Task: estimate the HSEsol result for TiCrP (P-62m, #189).
Answer: electronic DOS in a window of about ±0.2 eV centered on the Fermi energy 0.317 states/eV per atom

Task: estimate the v2-sregTM result for V6MoFe (P4/mmm, #123) (biaxially strained by +2.4% in the (001) plane, cell otherwise fixed).
Answer: electronic DOS in a window of about ±0.2 eV centered on the Fermi energy 1.109 states/eV per atom

Q: What does optB88-vdW give for Ti4PbSb (P-6m2, #187)?
A: The electronic DOS in a window of about ±0.2 eV centered on the Fermi energy is 1.175 states/eV per atom.

Task: estimate the HSE06 result for Ag8Ni (I4/mmm, #139).
Answer: electronic DOS in a window of about ±0.2 eV centered on the Fermi energy 0.250 states/eV per atom

Task: estimate the HSE06 result for BaLaTi2C5 (P4/mmm).
Answer: electronic DOS in a window of about ±0.2 eV centered on the Fermi energy 0.292 states/eV per atom

Q: What does r2SCAN give for SrAu2P2 (I4/mmm, #139) (in the SrNi2P2 lattice)?
A: The electronic DOS in a window of about ±0.2 eV centered on the Fermi energy is 0.338 states/eV per atom.

Q: What does PBEsol give for CoNiB2 (Pmc21, #26) (remark: doubtful: the average over energy may be far from the value at the Fermi level itself, and can even change the other way)?
A: The electronic DOS in a window of about ±0.2 eV centered on the Fermi energy is 0.590 states/eV per atom.

Q: What does r2SCAN give for W4Ru2CoCu (Amm2, #38) (uniaxial [001] strain of +2%, laterally clamped)?
A: The electronic DOS in a window of about ±0.2 eV centered on the Fermi energy is 0.656 states/eV per atom and the σ (uniaxial, tension positive) is 8.255 GPa.

Q: What does TM give for In2Sb2S3Te3 (P2/m, #10) (shear strain of +3.6% between the [100] and [010] directions)?
A: The electronic DOS in a window of about ±0.2 eV centered on the Fermi energy is 0.224 states/eV per atom.

Q: What does PBEsol give for ZrW2NbC4 (C2/m, #12) ((001)-plane biaxial strain: +0.8%)?
A: The electronic DOS in a window of about ±0.2 eV centered on the Fermi energy is 0.283 states/eV per atom, the strain energy is 2.983 meV atom⁻¹ and the half-trace of the in-plane stress tensor (compression negative) is 5.513 GPa.

Q: What does r2SCAN give for Zr2As2Te (Immm)?
A: The electronic DOS in a window of about ±0.2 eV centered on the Fermi energy is 0.109 states/eV per atom.

Q: What does HSE06 give for Sc2MnCdC (P4/mmm) (remark: not the ground state; doubtful)?
A: The electronic DOS in a window of about ±0.2 eV centered on the Fermi energy is 0.402 states/eV per atom.

Q: What does OFR2 give for Sn2ZrS4Te2 (P-3m1, #164) (at 6 GPa)?
A: The electronic DOS in a window of about ±0.2 eV centered on the Fermi energy is 0.300 states/eV per atom.

Q: What does LDA give for Pd6CuAu (P2/m)?
A: The electronic DOS in a window of about ±0.2 eV centered on the Fermi energy is 1.524 states/eV per atom.

Q: What does AM05 give for α-TiAu ((110)-plane biaxial strain: -3%)?
A: The electronic DOS in a window of about ±0.2 eV centered on the Fermi energy is 0.507 states/eV per atom, the Fermi-surface average of v_F is 4.069 10⁵ m/s, the strain energy is 34.83 meV atom⁻¹ and the half-trace of the in-plane stress tensor (compression negative) is -12.12 GPa.

Task: estimate the MS0 result for CoPt3 (P4/nmm, #129).
Answer: electronic DOS in a window of about ±0.2 eV centered on the Fermi energy 1.357 states/eV per atom, spin polarization ratio near the Fermi energy -20.97 % and largest on-site spin moment 2.044 μB
Experimentally, CoPt3 (Pm-3m) has an ordered moment of 1.64 μB (for Co, polarized neutron diffraction).

Task: estimate the HSE06 result for NbC2 (P6/mmm, #191) (in the NbB2 lattice).
Answer: electronic DOS in a window of about ±0.2 eV centered on the Fermi energy 0.429 states/eV per atom and Fermi-surface average of v_F 8.895 10⁵ m/s

Task: estimate the LDA (VWN) result for NiAl2 (Fm-3m, #225) (in the NiSi2 lattice).
Answer: electronic DOS in a window of about ±0.2 eV centered on the Fermi energy 0.392 states/eV per atom, Fermi-surface average of v_F 9.474 10⁵ m/s and largest on-site spin moment 0.000 μB

Task: estimate the r2SCAN-L result for Sc4Ru (I4/m, #87).
Answer: electronic DOS in a window of about ±0.2 eV centered on the Fermi energy 1.102 states/eV per atom

Task: estimate the LAK result for CeCo3B2 (P6/mmm, #191) (biaxially strained by +3% in the (0001) plane, cell otherwise fixed).
Answer: electronic DOS in a window of about ±0.2 eV centered on the Fermi energy 0.539 states/eV per atom

Task: estimate the HSE06 result for ZrGe2 (P6222, #180).
Answer: electronic DOS in a window of about ±0.2 eV centered on the Fermi energy 0.315 states/eV per atom

Task: estimate the PBEsol result for ZrCo7 (Fm-3m, #225) (in the ZrIr7 lattice).
Answer: electronic DOS in a window of about ±0.2 eV centered on the Fermi energy 1.363 states/eV per atom, spin polarization ratio near the Fermi energy -83.55 %, Voigt–Reuss–Hill shear modulus 37.73 GPa, isotropic Young's modulus in the Voigt–Reuss–Hill (VRH) scheme 91.84 GPa, stiffness matrix element C11 86.92 GPa and stiffness matrix element C12 37.66 GPa

Q: What does r2SCAN give for A15 Nb3Si (Pm-3n) (+2.4% uniaxial strain along [001])?
A: The electronic DOS in a window of about ±0.2 eV centered on the Fermi energy is 1.116 states/eV per atom and the σ (uniaxial, tension positive) is 4.299 GPa.

Task: estimate the PBEsol+SOC result for FeRu4In5 (P4/mmm).
Answer: electronic DOS in a window of about ±0.2 eV centered on the Fermi energy 1.124 states/eV per atom, largest on-site spin moment 2.169 μB and maximum absolute local orbital moment 0.126 μB